At the DFT (PBE) level, the (010) face of AlCrB3 [Cm] (film thickness 4.4 Å) (remark: doubtful: it includes the strain energy of another functional's geometry) shows a surface energy σ of 2.4 J/m2. At the PBE+D3 level, Cd5S3Se2 [Cm] (remark: doubtful: it includes the strain energy of another functional's geometry) shows a formation enthalpy of -0.7 eV/atom. According to PBE+D3(BJ), a sheet of LiOH (lithium hydroxide) [P4/nmm] (thickness of 2 layers) has an ionization potential of 5.0 eV. According to MACE-MPA-0+D3(BJ) (machine-learned potential), As_Se (site 1 of 2) in MoSSe [P-6m2] (sublattice concentration 1/12) has a ΔE_sub of 1.3 eV. At the DFT (PBEsol) level, the (001) face of AlTaO4 (aluminum tantalate) [C2/m] (film thickness 12.3 Å) shows an EA of 3.1 eV. At the DFT (PBE) level, ZrGeSi4N8 [Pm] (remark: doubtful: it includes the strain energy of another functional's geometry) shows a formation enthalpy of -0.9 eV/atom. According to DFT-LDA, the (100) surface of Sc4InN5 [C2/m] (18.4 Å film) has an E_vac − EF of 3.3 eV. At the HSE06 hybrid DFT level, the (100) face of Al2InPAs2 [Imm2] (film thickness 4.1 Å) shows a calculated Eg (direct) of 2.734 eV. At the PBE+D3 level, Ga_As^{×} (site 1 of 2) in ordered GaP0.25As0.75 [I-42m] (32-atom host supercell) shows a calculated E_LUMO − E_HOMO of 0.000 eV. At the DFT (PBEsol) level, the (100) surface of SnSi2Ge3 [I-4m2] (8.1 Å film, hydrogen-capped) shows an ionization potential of 4.4 eV. According to DFT-LDA, SnGe2SeTe2 [P3m1] has a GH of 31.65 GPa, a VRH Young's modulus of 77.23 GPa, a C11 of 104.8 GPa, a C12 of 22.69 GPa and a C13 of 28.86 GPa. At the DFT (PBEsol) level, HgPdRb2I6 [I4/mmm] (remark: doubtful: it includes the strain energy of another functional's geometry) shows a formation enthalpy of -0.9 eV/atom. According to DFT (PBEsol), the (11-20) face of LiAlS2 (lithium aluminum disulfide) [P3m1] (film thickness 9.4 Å) has an ionization potential of 6.0 eV. At the DFT (PBE) level, ordered ScTaAl0.5Ga1.5Si2 [C2] shows a mean Ga–neighbor distance (10 nearest neighbors) of 2.830 Å and a mean Al–neighbor distance (10 nearest neighbors) of 2.820 Å. At the DFT (PBE) level, the (110) face of TiGeSi [F222] (film thickness 6.4 Å) shows a mean nearest-neighbour (NN) spacing of 2.477 Å, a film thickness (nucleus to nucleus) of 6.016 Å and a minimum nearest-neighbour distance of 2.426 Å. According to HSE06@PBE, the (110) face of CsSrCl3 (cesium strontium chloride) [Cmcm] (film thickness 8.3 Å) has a calculated Eg (direct) of 6.107 eV. At the r2SCAN meta-GGA level, the (11-20) surface of Cd2PCl [R3m] (10.8 Å film) shows an ionization potential of 5.1 eV. According to DFT-LDA, the (010) surface of SnGe [P21/m] (8.8 Å film, hydrogen-capped) has an ionization potential of 4.5 eV. At the DFT (PBE) level, the (100) face of YTaO4 (yttrium tantalate) [P2_1] (film thickness 10.3 Å) shows a surface energy σ of 1.0 J/m2. According to DFT (PBE), Al_Zn (site 2 of 2) in ordered Mg0.625Zn0.375O [P-1] (sublattice concentration 1/6) has a lattice parameter a of 3.046 Å, a lattice parameter b of 6.742 Å, a cell length c of 8.071 Å, a mean distance between the dopant and its 6 nearest neighbours of 1.980 Å and a ΔV/V (per-atom volumes) of 0.879 %. According to DFT (PBEsol), ordered Ga0.6Al0.4P [Cm] has a lattice parameter a of 6.668 Å, a lattice parameter b of 3.863 Å, a cell length c of 15.87 Å, a D_calc of 3.430 g/cm^3, a mean nearest-neighbour (NN) spacing of 2.357 Å and a mean Ga–neighbor distance (4 nearest neighbors) of 2.358 Å. According to DFT (PBEsol), the (010) face of NiPtSi2 [Pmc2_1] (film thickness 17.6 Å) has an E_vac − EF of 4.6 eV. According to PBE+D3, the (010) face of ordered In0.5Ga0.5N [Pmc2_1] (film thickness 17.5 Å) (remark: doubtful: it includes the strain energy of another functional's geometry) has a surface energy σ of 1.7 J/m2. According to revPBE, the (11-20) face of ordered AgCl0.5Br0.5 [R-3m] (film thickness 8.1 Å) has an EA of 4.4 eV. At the DFT (PBEsol) level, Ga_Si in tetragonal tungsten disilicide [I4/mmm] (x_Ga = 10%) shows a lattice parameter a of 3.207 Å, a cell length c of 7.895 Å, a mean distance between the dopant and its 10 nearest neighbours of 2.644 Å and a ΔV/V (per-atom volumes) of 1.128 %. At the r2SCAN meta-GGA level, the (10-10) face of Sn2ZnPt [P-3m1] (film thickness 15.2 Å) (remark: doubtful: it includes the strain energy of another functional's geometry) shows a surface energy σ of 0.7 J/m2. At the DFT (PBE) level, PbSiC2 [P-4m2] shows a calculated largest spacing between adjacent energy levels near the Fermi level of 0.998 eV and a calculated E_LUMO − E_HOMO of 0.998 eV. At the PET-OMAD-S (machine-learned potential) level, the (11-20) face of VNb3C2 [P3m1] (film thickness 4.6 Å) shows a surface energy σ of 3.0 J/m2. At the DFT-LDA level, Al_Sn in SnRbCsI6 [F-43m] (sublattice concentration 1/4) (remark: doubtful) shows a net spin magnetisation per cell of 0.000 Bohr magnetons and a maximum spin magnetic moment on a single atom of 0.000 Bohr magnetons. According to PW91, a (10-10) film of MnZnTe2 (about 11 Å thick, with Se for the outermost Te) has a magnetic moment of 1.2 μB per atom. According to DFT (PBEsol), a sheet of ZrSe2 has an ionization potential of 5.5 eV. Measurements on Sm (R-3m) find a volume of 33.12 Å³/atom (diffraction). According to DFT (PBE), Sm (samarium) [R-3m] has an average volume per atom of 38 Å³ per atom.